r2SCAN run on AlSi2P (I-42d), (112)-oriented surface finished: γ_surf = 0.84 J/m2
r2SCAN+rVV10 run on Mg5SeS4 (I4/mmm) finished: ΔEf = -1.64 eV atom⁻¹
r2SCAN run on Th3GeSi (Cmmm), (221) surface finished: WF = 3.30 eV
r2SCAN run on Co3GeSe5 (P2/m) finished: atomic volume = 16.7 Å³/atom
r2SCAN run on B33 HfNi (Cmcm) finished: ΔEf = -0.50 eV atom⁻¹; vs lab value: formation enthalpy -96.6 kJ/mol (298 K, direct synthesis calorimetry)
r2SCAN+DMFT at 600 K with a fixed double counting, paramagnetic run on Fe4Al3Si (I4/mmm), double counting: fixed, bands: r2scan, kelvin: 600 finished: DMFT spectral gap in the paramagnetic state = 0.0 eV, largest persistent on-site moment along one axis in the paramagnetic DMFT solution = 0.35 Bohr magnetons, highest DMFT-calculated instantaneous local moment along the quantization axis = 1.63 Bohr magnetons
r2SCAN run on ilmenite-type MgSnO3 (R-3) finished: electronic contribution to the dielectric constant from r2SCAN = 3.57
r2SCAN run on Hf5Te4 (I4/m) finished: ΔEf = -0.72 eV atom⁻¹
r2SCAN run on Mg2MnGa3 (Cmcm), (001) surface finished: γ_surf = 0.97 J/m2
HSE06 run on quartz (SiO2) (P3_221) finished: theoretical direct band gap = 8.08 eV; vs lab value: SiO2 (P42/mnm): optical gap 8.75 eV (single crystal, 290 K, optical absorption threshold)
r2SCAN run on Cs2KSbF6 (Fm-3m) finished: atomic volume = 21.3 Å³/atom
OFR2 run on Fe3Co5 (Cmmm) finished: ΔEf = -0.06 eV atom⁻¹
HSE06 run on monoclinic NiWO4 finished: ΔEf = -1.96 eV atom⁻¹; vs lab value: formation enthalpy -270.9 kcal/mol (298 K)
r2SCAN run on MgHgTe2 (R3m) finished: ΔEf = -0.62 eV atom⁻¹
r2SCAN run on Y3HfN4 (Cmmm), (201) surface finished: γ_surf = 1.22 J/m2
r2SCAN run on W3NiB3 (Cmcm), (113)-oriented surface, without spin polarization finished: γ_surf = 2.99 J/m2
r2SCAN run on NiRh3Zn4 (P4/mmm), (001) surface, no spin finished: γ_surf = 2.02 J/m2
derived from r2SCAN and from AFQMC on cohesion (with the RPA's size correction) run on Li2SrSiTe4 (I-42m) finished: cohesive energy density from auxiliary-field quantum Monte Carlo = 0.112 eV/Å³
r2SCAN+rVV10 run on LiMgSbO4 (Imma), (110)-oriented surface finished: VBM depth below vacuum = 6.62 eV
r2SCAN run on Ca3LaCr2Ti2O12 (P1), (1-12) surface finished: γ_surf = 1.28 J/m2
HSE06 run on Rb2HgSnSe4 (I-42m) finished: theoretical band gap = 2.41 eV
r2SCAN+rVV10 run on SrCa2N2 (P-3m1) finished: atomic volume = 18.2 Å³/atom
r2SCAN run on AlAsO4 (I4_1md) finished: D_calc = 5.12 g/cc, energy above the convex hull of competing phases = 22 meV/atom, energy of cohesion = 5.12 eV atom⁻¹; vs lab value: AlAsO4 (trigonal, P3121): density 3.25 g/cm³ (298 K)
r2SCAN run on SrCa2O3 (P-3m1) finished: shear modulus = 72 GPa, modulus of elasticity in tension = 176 GPa